Simulation summary

MACE-MPA-0 (machine-learned potential) gives GdRbSeS in P2/m, no. 10 an E_f of -1.81 eV/atom. HISS gives L12 MnNi₃ in Pm3̄m, no. 221 an electronic density of states near the Fermi level (within about 0.4 eV) of 0.259 states/eV per atom, a near-E_F spin polarization of -28.12 % and a maximum local spin moment of 3.962 μB. Measurements on MnNi3 (Pm-3m) find an ordered moment of 3.18 μB (for Mn, ordered alloy, average Mn moment). LDA gives a 2D form of Sb₂SSe₂ (180°-twisted bilayer, Se-on-Se stacking) an ionisation energy of 5.29 eV. SevenNet-0 (machine-learned potential) gives ordered Mo₀.₅W₀.₅Cr₅ in Pmma, no. 51 (superlattice period 2 + 2) a compression modulus of 219 GPa. LDA gives a 2D form of SnNi₂Te₂ (180°-twisted bilayer, Te-on-Sn stacking) an electronic density of states near the Fermi level (within about 0.2 eV) of 0.620 states/eV per atom and a bilayer E_bind per unit area of 0.583 J/m^2. r2SCAN predicts that PtPdSr₆Ba₄ in Pmmn, no. 59 (superlattice period 2 + 2) has a volume of 50.9 Å³/atom. HSE06 predicts that CdCaO₂ in P4/mmm, no. 123 (superlattice period 3 + 3) has a calculated bandgap of 2.16 eV. When Cd0.5Ca0.5O (alloy, Fm-3m) is measured, the optical gap is 2.83 eV. rVV10 gives a 2D form of silicon phosphide (parallel bilayer, P-on-P stacking) a bilayer E_bind per unit area of 0.251 J/m^2. PET-OMat-S (machine-learned potential) predicts that Ca2Rh2SiGeN2 in P21/m (2 + 2 superlattice) has a compression modulus of 110 GPa. HSE06 predicts that Al₈Fe₂CoMn in P4/mmm, no. 123 (superlattice period 1 + 1) has an electronic density of states near the Fermi level (within about 0.4 eV) of 0.076 states/eV per atom, a near-E_F spin polarization of -18.90 % and a maximum local spin moment of 1.437 μB. MACE-MPA-0 (machine-learned potential) predicts that LiTaO2 in P63/mmc has a second-order elastic constant C44 of 72.27 GPa, a largest normal-mode wavenumber at the simulation cell's Brillouin-zone center of 573.7 cm-1, an isotropic Poisson ratio (VRH) of 0.262, a polycrystalline P-wave velocity of 5.712 km/s, a v_t (polycrystal) of 3.244 km/s and a Debye temperature derived from elastic moduli of 500.7 K. MACE-MPA-0 (machine-learned potential) predicts that GaAlTiCd in Pmmm, no. 47 (superlattice period 1 + 1) has an E_f of -0.22 eV/atom. MACE-MPA-0 (machine-learned potential) gives Mn2CoRhZn4 in P4/mmm (1 + 1 superlattice) a G_H of 54.76 GPa, a VRH-averaged elastic modulus E of 145.2 GPa, a second-order elastic constant C11 of 187.1 GPa, a second-order elastic constant C12 of 132.5 GPa, a second-order elastic constant C13 of 117.2 GPa and a second-order elastic constant C33 of 154.2 GPa. r2SCAN predicts that Cu₃Ni₄Mn in P4/mmm, no. 123 has a net magnetic moment μ of 0.64 μB/atom. TASK gives InHg₂LiSe₂S₂ in C2, no. 5 (superlattice period 1 + 1) a conduction-band effective mass of 0.21 m_0. PBEsol predicts that Sn₄Au₄LaSr in P4mm, no. 99 (superlattice period 1 + 1) has a volume of 24.2 Å³/atom. r2SCAN predicts that VZn₂Se₂S₂ in C2, no. 5 (superlattice period 1 + 1) has a mean bond length at the Se site for 3-fold coordination of 2.416 angstrom and a mean bond length at the S site for 3-fold coordination of 2.303 angstrom. vdW-DF3-opt2 predicts that SrY2Se2S2 in P2/m (1 + 1 superlattice) has a calculated bandgap of 1.48 eV. revTPSS predicts that PdVTa in P4mm, no. 99 (superlattice period 1 + 1) has an electronic density of states near the Fermi level (within about 0.4 eV) of 0.922 states/eV per atom. HSE06 gives YGe3 in Cmcm an E_f of -0.48 eV/atom. rVV10 predicts that ordered Ta₀.₅Nb₀.₅PtSe₃Te in P3m1, no. 156 (superlattice period 2 + 2) has an E_f of -0.42 eV/atom. r2SCAN predicts that PbZrCaBaO₆ in Cm, no. 8 (superlattice period 1 + 1) has a conduction-band effective mass of 0.42 m_0. r2SCAN predicts that ordered Ta₀.₅Nb₀.₅Mo₃ in P4/mmm, no. 123 (superlattice period 1 + 1) has a volume of 16.2 Å³/atom. PBEsol gives PtIrRh₆ in P4/mmm, no. 123 (superlattice period 1 + 1) an electronic density of states near the Fermi level (within about 0.4 eV) of 1.336 states/eV per atom. WC gives Zr₂Hf₂C₃S in Cmmm, no. 65 (superlattice period 1 + 1) an electronic density of states near the Fermi level (within about 0.4 eV) of 0.272 states/eV per atom. MACE-MPA-0 (machine-learned potential) gives ordered SrSbO₂Br₀.₅Cl₀.₅ in Pm, no. 6 (superlattice period 1 + 1) a Debye temperature derived from elastic moduli of 242.1 K. OFR2 gives InFeCrY₂ in Pmmm, no. 47 (superlattice period 1 + 1) an electronic density of states near the Fermi level (within about 0.4 eV) of 0.960 states/eV per atom. MVS predicts that SnSeS in P3m1, no. 156 (superlattice period 2 + 2) has a m_h* (harmonic average over directions) of 1.442 m_0. MACE-MPA-0 (machine-learned potential) gives InIr5 in P-3m1 a compression modulus of 297 GPa. TPSS predicts that InTlSb₄ in P6/mmm, no. 191 (superlattice period 2 + 2) (remark: doubtful: it includes the strain energy of another functional's geometry) has an E_f of 0.04 eV/atom. PBEsol predicts that ordered Zr₀.₅Ti₀.₅Te in P6̄m2, no. 187 (superlattice period 2 + 2) has an E_f of -0.85 eV/atom. LDA predicts that Sn₂Ni₃Cu₃ in P6̄m2, no. 187 (superlattice period 1 + 1) has an electronic density of states near the Fermi level (within about 0.4 eV) of 0.513 states/eV per atom.